When cubic PtCuGaZn (#216) is calculated with PBEsol, the density of states within about 0.2 eV of the Fermi level is 0.278 states/eV per atom, the mean Fermi velocity is 11.30 10⁵ m/s, the elastic constant C11 is 163.6 GPa, the elastic constant C12 is 168.4 GPa and the elastic constant C44 is 71.97 GPa.

When trigonal FeSb2O6 (#162) is calculated with PBEsol+SOC, the density of states within about 0.2 eV of the Fermi level is 0.485 states/eV per atom, the largest spin moment on one atom is 3.661 μB and the largest orbital moment on one atom, in size is 0.132 μB.

When NpIr2 (Fd-3m) is calculated with r2SCAN, the density of states within about 0.2 eV of the Fermi level is 1.105 states/eV per atom, the spin polarisation near the Fermi level is 45.64 % and the largest spin moment on one atom is 3.586 μB. As measured, it has an ordered moment of 0.6 μB (polycrystal, for Np, 237Np Mössbauer hyperfine field).

We ran r2SCAN on orthorhombic TaNi2 (#65) and found that its density of states within about 0.2 eV of the Fermi level is 1.115 states/eV per atom.

When orthorhombic V2Pd3Pt3 (#47) (lattice parameters set to Nb2Pd3Pt3 values) is calculated with r2SCAN, the density of states within about 0.2 eV of the Fermi level is 0.844 states/eV per atom, the spin polarisation near the Fermi level is 45.53 % and the largest spin moment on one atom is 1.588 μB.

When hexagonal Hf4AuZnC2 (#187) is calculated with WC, the density of states within about 0.2 eV of the Fermi level is 0.588 states/eV per atom.

When RuNb2Cr2N5 (Imm2) is calculated with PBEsol, the density of states within about 0.2 eV of the Fermi level is 0.340 states/eV per atom, the spin polarisation near the Fermi level is -8.58 % and the largest spin moment on one atom is 2.111 μB.

When trigonal Pt2AgCuAl6 (#156) is calculated with rSCAN, the density of states within about 0.2 eV of the Fermi level is 0.187 states/eV per atom.

We ran optB88-vdW on tetragonal Hg5Cu3 (#123) and found that its density of states within about 0.2 eV of the Fermi level is 0.354 states/eV per atom.

We ran vdW-DF-cx on orthorhombic WTe3 (#63) (lattice parameters set to NbTe3 values) and found that its density of states within about 0.2 eV of the Fermi level is 0.509 states/eV per atom.

We ran HSE12s+SOC on cubic CaAg (#221) and found that its density of states within about 0.2 eV of the Fermi level is 0.650 states/eV per atom, its mean Fermi velocity is 6.827 10⁵ m/s, its shear modulus (Hill average) is 15.14 GPa, its Young's modulus (Hill average) is 39.37 GPa, its elastic constant C11 is 50.04 GPa and its elastic constant C12 is 24.17 GPa.

When hexagonal Zr6CuP2 (#189) is calculated with r2SCAN, the density of states within about 0.2 eV of the Fermi level is 0.871 states/eV per atom, the shear modulus (Hill average) is 70.52 GPa, the Young's modulus (Hill average) is 179.5 GPa, the elastic constant C11 is 221.9 GPa, the elastic constant C12 is 92.08 GPa and the elastic constant C13 is 89.49 GPa.

When Ta4AuC2As (P-6m2) (+0.8% biaxial strain in the (0001) plane) is calculated with PBEsol, the density of states within about 0.2 eV of the Fermi level is 0.346 states/eV per atom, the energy relative to the unstrained cell is 1.623 meV/atom and the mean in-plane stress, positive in tension is 2.667 GPa.

We ran PBEsol on K2NbBr4I2 (I4/mmm) and found that its density of states within about 0.2 eV of the Fermi level is 0.918 states/eV per atom.

When tetragonal La3HfN2 (#139) is calculated with PBEsol, the density of states within about 0.2 eV of the Fermi level is 0.852 states/eV per atom.

We ran LDA+SOC on trigonal Sr6IrO (#162) (+0.8% uniaxial deformation along [0001]) and found that its density of states within about 0.2 eV of the Fermi level is 0.660 states/eV per atom, its energy relative to the unstrained cell is 0.467 meV/atom and its uniaxial stress, positive in tension is 0.503 GPa.